Calculated properties

According to r²SCAN, Mn3B [#62] has a largest atomic magnetic moment of 2.92 Bohr magnetons, a J_s of 0.00 T and a spin polarization ratio at the Fermi energy (absolute value) of 0.00 %.

According to r²SCAN, Co6BeSi12 [#8] has a largest atomic magnetic moment of 0.74 Bohr magnetons, a J_s of 0.00 T, a spin polarization ratio at the Fermi energy (absolute value) of 0.00 % and an energy change from FM to the most stable non-FM ordering of -5 meV per magnetic atom.

According to r²SCAN, Cu3GaSe3 [#8] has a mass density of 5.93 g/cm^3, an energy relative to competing phases of 69 meV atom⁻¹ and an E_coh of 3.49 eV atom⁻¹.

According to r²SCAN+rVV10, BiRuO5 [#4] has a mass density of 7.20 g/cm^3, an energy relative to competing phases of 127 meV atom⁻¹ and an E_coh of 4.31 eV atom⁻¹.

According to r²SCAN+U, NaCu2O2 [#62] has a mass density of 5.12 g/cm^3 and an energy relative to competing phases of -38 meV atom⁻¹.

According to r²SCAN+U, NaMn4FeW2O12 [#1] (remark: the magnetic order is undecided) has a largest atomic magnetic moment of 4.16 Bohr magnetons, a J_s of 0.77 T and an energy change from FM to the most stable non-FM ordering of -67 meV per magnetic atom.

According to r²SCAN, the (101) surface of Sn2Ge [C2/m] has a γ_surf of 0.89 J/m².

According to r²SCAN, ZrPd3 [#221] has a V/N of 16.0 Å³/atom. Experimentally, ZrPd3 (P63/mmc) has a volume of 15.74 Å³/atom (diffraction).

According to r²SCAN+DMFT on the frontier bands at 600 K, paramagnetic, Ba3ZrMo2O9 [#5] (bands: r2scan, kelvin: 600) has an E_g (paramagnetic, frontier-band DMFT) of 0.0 eV and a frontier-band DMFT long-time local moment of 1 Bohr magnetons.

At the r²SCAN+U level, CaMnAl2O6 [#4] shows a calculated lowest direct bandgap of 2.62 eV.

According to r²SCAN, Sc2CrN3 [#164] has a mass density of 4.89 g/cm^3, an energy relative to competing phases of 2 meV atom⁻¹ and an E_coh of 6.06 eV atom⁻¹.

At the r²SCAN+U level, CaCrMoO4 [#59] shows a net magnetization of 0.00 μB/atom.